DFT results

SnSi3CGe3 (Cm), (010) surface, 3.8 Å film by DFT (PBEsol) => E_vac − E_CBM 4.3 eV
K4ZnP2 (R-3m), (11-20) surface, 13.9 Å film by r2SCAN meta-GGA => E_vac − E_CBM 2.0 eV
Al4GaP5 (Imm2), (100) surface, 7.8 Å film by PBE+D3(BJ) => E_vac − E_CBM 4.2 eV
GaInS2 (R3m), ultrathin sheet, 3 layers by PBE+D3(BJ) (remark: doubtful) => E_vac − E_CBM 4.3 eV
W2S3Se (Cm), ultrathin sheet, 2 layers by PBE+D3(BJ) (remark: doubtful) => E_vac − E_CBM 4.3 eV
Na2BaS2 (P-3m1), (11-20) surface, 13.6 Å film by DFT (PBEsol) => E_vac − E_CBM 1.9 eV
lanthanum trichloride, (0001)-oriented film, about 9 Å thick by DFT (PBE) => E_vac − E_CBM 3.6 eV
KO4I (I41/a), (001) surface, 13.0 Å film by DFT (PBEsol) => E_vac − E_CBM 5.2 eV
aluminium monoxycarbide (Ima2), (010) surface, 7.8 Å film by DFT (PBE) => E_vac − E_CBM 3.6 eV
Si2GeSn (R3m), (11-20) surface, 6.2 Å film, hydrogen-capped by DFT-LDA => E_vac − E_CBM 3.4 eV
2H-WSSe (P63mc), ultrathin sheet, 2 layers by PBE+D3(BJ) (remark: doubtful) => E_vac − E_CBM 3.3 eV
rutile magnesium difluoride, (110) surface, 16.4 Å film by DFT (PBEsol) => E_vac − E_CBM 2.9 eV
Rb2PtC2 (P-3m1), (11-20) surface, 5.5 Å film by HSE06@PBE => E_vac − E_CBM 0.6 eV
zinc-blende magnesium selenide (F-43m), (110) surface, 4.2 Å film by HSE06@PBE => E_vac − E_CBM 3.0 eV
ZnHgMgTe3 (P3m1), (11-20) surface, 11.2 Å film by DFT (PBEsol) => E_vac − E_CBM 4.0 eV
germanium(II) sulfide (R3m), (11-20) surface, 5.6 Å film by DFT (PBEsol) => E_vac − E_CBM 4.1 eV [experimental value: GeS (Pnma): electron affinity = 4.11 eV (photoemission ionisation energy minus band gap)]
pseudobrookite magnesium dititanate, (001) surface, 5.1 Å film by DFT-LDA => E_vac − E_CBM 3.8 eV
rock-salt lithium iodide, (001) surface, 14.8 Å film by HSE06@PBE => E_vac − E_CBM 1.4 eV [experimental value: LiI (Fm-3m): electron affinity = 1.4 eV]
HfO2 (P42/nmc), (100) surface, 7.2 Å film by DFT (PBE) => E_vac − E_CBM 2.1 eV [experimental value: HfO2 (phase not stated): electron affinity = 2.7 eV]
Zn3Cd2S3Te2 (R3m), (11-20) surface, 8.4 Å film by DFT (PBE) => E_vac − E_CBM 3.9 eV
HInO2 (Pmn21), (100) surface, 8.2 Å film by HSE06@PBE => E_vac − E_CBM 4.4 eV
Sb2Cl3I3 (P31m), ultrathin sheet, 1 layer by DFT-LDA (remark: doubtful) => E_vac − E_CBM 4.6 eV
W3Te2S4, ultrathin sheet by r2SCAN meta-GGA => E_vac − E_CBM 3.7 eV
BaSeS3 (P21/m), (100) surface, 21.7 Å film by HSE06@PBE => E_vac − E_CBM 3.4 eV
InSc4N5 (Immm), (010) surface, 9.1 Å film by DFT (PBE) => E_vac − E_CBM 3.1 eV
ZnHgTe2 (R3m), (11-20) surface, 6.7 Å film by DFT-LDA => E_vac − E_CBM 4.0 eV
GeSc2Se2Te2 (Imm2), (100) surface, 14.0 Å film by DFT (PBE) => E_vac − E_CBM 4.2 eV
indium(II) telluride (P63/mmc), ultrathin sheet, 2 layers by PBE+D3 => E_vac − E_CBM 4.0 eV
Ge4H, ultrathin sheet by HSEsol => E_vac − E_CBM 4.1 eV
Al2InSbAs2 (Imm2), (100) surface, 10.5 Å film by DFT (PBEsol) => E_vac − E_CBM 4.4 eV
InBiSe2Te (R3m), ultrathin sheet, 3 layers by r2SCAN+D4 (remark: doubtful) => E_vac − E_CBM 5.1 eV
Pb3S2Se (C2/m), (100) surface, 12.9 Å film by DFT (PBEsol) => E_vac − E_CBM 3.5 eV